Within PBE, Al₂Ta₃Ti₃C₄ (P3m1) (biaxially strained by +0.5% in the (10-10) plane) is found to have a c-axis lattice parameter of 18.88 angstrom, a theoretical density of 8.330 g/cc, an average distance from each atom to its closest neighbor of 2.270 angstrom, a shortest C nearest-neighbour distance of 2.085 angstrom, a longest C–neighbour distance in the first coordination sphere of 2.225 angstrom and a strain perpendicular to the (10-10) plane of -0.279 %.
Within PBEsol, NiAgAsCl (R3m) (+1.5% biaxial (0001) strain at constant perpendicular cell length) is found to have a DOS within ~0.2 eV of EF of 0.691 states/eV per atom, an average electron speed at the Fermi level of 2.702 10⁵ m/s, a strain energy per atom of 3.032 meV/atom and an average in-plane stress (σxx + σyy)/2 (tensile > 0) of 1.925 GPa.
ordered Ga₂S₁.₅Te₁.₅ (Immm) (P = 4 GPa) was studied in r2SCAN, where its lattice parameter a equals 3.719 angstrom, its b equals 5.583 angstrom, its c-axis lattice parameter equals 20.19 angstrom, its theoretical density equals 6.006 g/cc, its average distance from each atom to its closest neighbor equals 2.590 angstrom and its shortest S nearest-neighbour distance equals 2.399 angstrom.
Al₅Co₂Rh₅Ti₂ (P4mm) was studied in PBEsol, where its cell volume per atom equals 13.0 Å³ per atom.
HfTi3Si4 (Pm) was studied in MS2, where its DOS within ~0.2 eV of EF equals 0.274 states/eV per atom.
Within PBE, AgCoSb₄ (P2₁/c) is found to have an avg. NN distance at the Sb site (4 neighbors) of 2.761 angstrom.
Within GW (G0W0@PBE), InAuCl₄ (C2/m) is found to have a theoretical VBM–CBM gap of 2.42 eV.
Within LDA, ordered Ta₀.₅Nb₀.₅N (P-6) is found to have a DOS within ~0.4 eV of EF of 0.128 states/eV per atom.
Experimentally, unstrained SrKCO3F (P-6m2) has an optical gap of 6.36 eV (single crystal, UV transmission cut-off wavelength). SrKCO₃F (P-6m2) (biaxially strained by +2% in the (11-20) plane) was studied in LAK, where its theoretical VBM–CBM gap equals 4.12 eV.
ordered TiGa₀.₅Al₀.₅ (P4/mmm) (biaxially strained by +1.5% in the (001) plane) was studied in PBE (remark: without LO-TO splitting), where its ω_max(Γ) equals 296 cm^-1.
Within GLLB-SC, GeSi₅ (Imm2) (under +2.4% shear between [100] and [001]) is found to have a theoretical VBM–CBM gap of 0.81 eV.
Within PET-OMat-S (machine-learned potential), ordered ZnSe₀.₅Te₀.₅ (P3m1) (biaxially strained by +0.75% in the (11-20) plane) is found to have a lowest Γ-point phonon frequency excluding acoustic modes (imaginary reported as negative) of 43.61 cm^-1.
Within PET-MAD-S 1.6 (machine-learned potential), ordered CdS₀.₈Te₀.₂ (I-4m2) is found to have a cell volume per atom of 27.1 Å³ per atom.
Within PBE, AlGa₃Au₂P₆ (Cm) is found to have a DOS within ~0.4 eV of EF of 0.273 states/eV per atom.
Within r2SCAN, a 2D form of ZrTe₂I₂ is found to have a lowest Γ-point phonon frequency excluding acoustic modes (imaginary reported as negative) of 40.01 cm^-1.
Y5LuTa2O14 (C2/m) (on the lattice of LaY5Ta2O14) was studied in mBJ, where its harmonic mean of the directional hole effective masses equals 2.563 mₑ.
TiMoH (Cm) (-2% uniaxial strain along [001]) was studied in PBEsol, where its longest Ti–neighbour distance in the first coordination sphere equals 1.875 angstrom and its average transverse strain equals 0.873 %.
Within PBEsol, Cd₂Ni₃Co₃N₂ (Pmmm) (+4.5% uniaxial deformation along [100]) is found to have a lattice parameter a of 3.899 angstrom, a b of 3.748 angstrom, a c-axis lattice parameter of 7.601 angstrom, a theoretical density of 9.056 g/cc, an average distance from each atom to its closest neighbor of 2.052 angstrom and a shortest N nearest-neighbour distance of 1.874 angstrom.
Within GFN1-xTB (tight binding), GaIn₄P₄As (Imm2) is found to have a lowest Γ-point phonon frequency excluding acoustic modes (imaginary reported as negative) of 30.50 cm^-1.
CrCdLiF₆ (P-31c) was studied in PBE+U, where its net magnetic moment μ equals 0.33 μB per atom.
RuVBa₂O₆ (P4/mmm) was studied in PBEsol, where its theoretical VBM–CBM gap equals 0.00 eV.
NaLiS2 (P63/mmc) (-0.8% uniaxial strain along [1-100]) was studied in PBEsol, where its cell volume per atom equals 19.0 Å³ per atom.
Within SevenNet-0 (machine-learned potential), FeMgGe (P-62m) is found to have an elastic constant C44 of 41.28 GPa, a Poisson's ratio (Voigt–Reuss–Hill average) of 0.325, an isotropic aggregate VP of 4.831 km/s, a shear sound speed (polycrystalline) of 2.458 km/s and a Debye temperature from elastic wave velocities of 332.2 K.
GaCu₃ (Pm-3m) was studied in r2SCAN, where its cell volume per atom equals 12.1 Å³ per atom.
Within PBE, Ni₅Pt (Pmmm) (uniaxial [001] strain of -3%, laterally clamped) is found to have an average distance from each atom to its closest neighbor of 2.410 angstrom, a shortest Pt nearest-neighbour distance of 2.551 angstrom and a longest Pt–neighbour distance in the first coordination sphere of 2.600 angstrom.
Within LDA, MoZrS4 (Cmmm) (at 3 GPa) is found to have a DOS within ~0.2 eV of EF of 0.735 states/eV per atom.
Within r2SCAN, SnZrSrBaO₆ (P4₂/mmc) (remark: doubtful) is found to have a harmonic mean of the directional hole effective masses of 1.234 mₑ.
Al₄Ti₈CN₃ (P2/m) was studied in PBEsol (remark: doubtful: the average over energy may be far from the value at the Fermi level itself, and can even change the other way), where its DOS within ~0.4 eV of EF equals 0.446 states/eV per atom.
Zr₂CSi (Pmmn) was studied in r2SCAN, where its cell volume per atom equals 16.3 Å³ per atom.
Within LDA, ScAgSSe (Cc) is found to have an E_f of -1.08 eV/atom.
ScInN2 (R-3m) was studied in PBE0, where its theoretical minimum direct band gap equals 3.349 eV.
ZrHfGe₂O₈ (P422) was studied in PBEsol (remark: doubtful), where its harmonic mean of the directional hole effective masses equals 3.089 mₑ.